First-principles data

Calculations on BiRhTe (No. 29) with HSE06 yield a calculated minimum vertical gap between the valence and conduction bands of 0.37 eV. With r2SCAN, we obtain for the (101) facet of Zr2Ta2C3 (No. 12) a surface energy of 2.3 J/m². Calculations on Ba6PdAu2 (No. 58) with isotropic Eliashberg theory in r²SCAN yield a Tc (iso. Eliashberg, r2SCAN) of 0.0 K. With r²SCAN+U, we obtain for the (011) facet of Mg2Mn(PO4)2 (No. 14) a surface energy of 0.7 J/m². With Boltzmann equation in r²SCAN, we obtain for Tb7RhBr12 (No. 148) a r2SCAN coherence fraction κC/(κP + κC) at 300 K of 17.48 %, a κph anisotropy ratio (max/min, 300 K, r2SCAN-BTE) of 1.03, a 300 K lattice thermal conductivity (LTC) in the lowest-κ direction from r2SCAN Boltzmann transport calculations of 0.57 W/m·K, a r2SCAN average phonon linewidth-to-frequency ratio at 300 K of 3.3 % and an isotropic average of the lattice thermal conductivity tensor at 300 K (Boltzmann transport, r2SCAN meta-GGA) of 0.57 W/m·K. With r²SCAN+rVV10, we obtain for 2H ε-gallium(II) selenide an atomic volume of 25 Å3/atom. As measured, GaSe (P-6m2) has a volume of 24.14 Å³/atom (diffraction). With G0W0 with the Bethe-Salpeter equation (from r²SCAN), we obtain for K3Ag9Sb4S12 (No. 82) a lowest G₀W₀-BSE excitation energy at Q = 0 of 2.60 eV and a calculated excitonic binding energy entering the optical bandgap of 0.25 eV. Calculations on the (10-17) facet of Ca2AsCl (No. 166) with r²SCAN+rVV10 yield a surface energy of 0.6 J/m². With PBEsol with the coupling to phonons, we obtain for Zr3Co3Tl (No. 63) a Sommerfeld coefficient of 19.42 mJ/(mol K²). With r2SCAN, we obtain for Sr3Al2N4 (No. 52) a bulk modulus of 94 GPa. Calculations on Cu5Mn7O16 (C2/m) (gap: HSE06, wavelength: 193, period: 100, width: 30, height: 150) with Meep, on r²SCAN+U yield a WGP extinction ratio at 193 nm of 19.2 dB and an optical transmission through the wire-grid polarizer (WGP) at 193 nm of 32 %. With r²SCAN, of the electrons alone, at long wavelengths, we obtain for Ca3MoO6 (Cmc21) a double refraction of 0.058 and an optical refractive index of 1.819. Calculations on Sc2Ni3 (No. 139) (start: PBEsol) with G0W0@PBEsol yield an inelastic lifetime τ of 2 eV electrons from PBEsol-based G0W0 of 6.1 fs, an electron inelastic mean free path at 2 eV (G0W0 on top of PBEsol) of 1.4 nm, a hole lifetime at 2 eV (G0W0 on PBEsol) of 2.1 fs, a hole IMFP at 2 eV from PBEsol-based G0W0 of 0.2 nm and an electron inelastic mean free path at 5 eV (G0W0 on top of PBEsol) of 0.4 nm. With DD-RSH-CAM with spin-orbit coupling, we obtain for copper barium tin sulfide (No. 152) a calculated band gap of 2.2 eV. In the lab, BaCu2SnS4 (P3121) shows a band gap of 1.96 eV (powder, 295 K, diffuse reflectance). Calculations on Zn2SiSe4 (I-4) (temperature: 600, bands: hse06, carriers: holes, doping: 19) with perturbation theory (r²SCAN) yield a clamped-ion permittivity ε∞ used for AMSET transport calculations of 6.6. Calculations on the (100) facet of Sr2Ca(BO3)2 (No. 15) with r2SCAN yield a surface energy of 0.8 J/m².